## Na3MoCl6 (space group P-31c), V substituting for Mo, 1 in 4
GGA-PBEsol results
cell spin magnetic moment: 11 μ_B
largest local spin magnetic moment μ_spin: 2.150 μ_B

## tetragonal BaTiS3 (space group No. 99)
r²SCAN results
V/N: 23 Å³/atom
lab value: BaTiS3 (P63/mmc): volume = 22.92 Å³/atom (diffraction)

## Al2VO5 (space group Cmcm), (001) surface, 4.8 Å film
GGA-PBEsol results
N(E) within ~0.2 eV of E_F: 0.573 states/eV per atom
spin polarization near E_F: 100 %
largest local spin magnetic moment μ_spin: 0.745 μ_B

## Rh2CuAl (space group Fm-3m)
HSE results
N(E) within ~0.2 eV of E_F: 0.471 states/eV per atom
⟨v_F⟩: 7.170 10⁵ m/s

## Hf2TiSe4Te2, neutral Te monovacancy (next to 1 Hf and 2 Ti) in a sheet, 27-atom supercell
r²SCAN results
remark: doubtful
vacuum work function: 4.9 eV

## monoclinic ScPdNiSi3 (space group No. 12), substitutional Pt impurity at the Pd site, 1 of 8 replaced
r²SCAN results
lattice constant a: 5.451 Å
b-axis lattice constant: 5.449 Å
lattice constant c: 12.38 Å
average nearest-neighbor distance at the 8-coordinate dopant site: 2.594 Å
change in cell volume per atom: 0.021 %

## BaCaIrZn6 (space group P3m1)
LDA+SOC results
N(E) within ~0.4 eV of E_F: 0.466 states/eV per atom

## Ti2ZnAl3 (space group P63/mmc), (10-10) surface, 4.4 Å film
HSE results
remark: doubtful
vacuum work function: 4.2 eV

## SrSnS2 (space group P21/m)
r²SCAN results
calculated E_g (direct): 0.568 eV

## orthorhombic Ba2HfOS3(010) surface (space group No. 71), 12.4 Å thick film
HSE results
E_vac − E_CBM: 2.4 eV

## tetragonal SrMoNiP2(100) surface (space group No. 119), 7.8 Å thick film
r²SCAN results
surface energy per unit area: 1.4 J/m²

## tetragonal Ag3Cu2NiSn2 (space group No. 115), substitutional Au impurity at the Ni site, 1 of 4 replaced
BEEF-vdW results
remark: doubtful: it includes the strain energy of another functional's geometry
substitution energy E_sub: -0.3 eV

## trigonal K3Ta2FeO9 (space group No. 164), neutral Ta monovacancy, 30-atom supercell
r²SCAN results
remark: doubtful
calculated E_LUMO − E_HOMO: 0.000 eV

## rhombohedral ScGaMgO4 (space group No. 160), substitutional Ag impurity at the Mg site, 1 of 4 replaced
GGA-PBEsol results
substitution energy E_sub: 6.5 eV

## rhombohedral Sc4Rh2AuCu(10-10) surface (space group No. 166), 5.3 Å thick film
r²SCAN results
surface energy per unit area: 1.5 J/m²

## Cr5MoGe2 (space group P-4m2)
SevenNet-l3i5 (machine-learned potential) results
speed of sound (shear waves, polycrystal): 2.899 km s⁻¹
Debye temperature from elastic constants: 417.7 K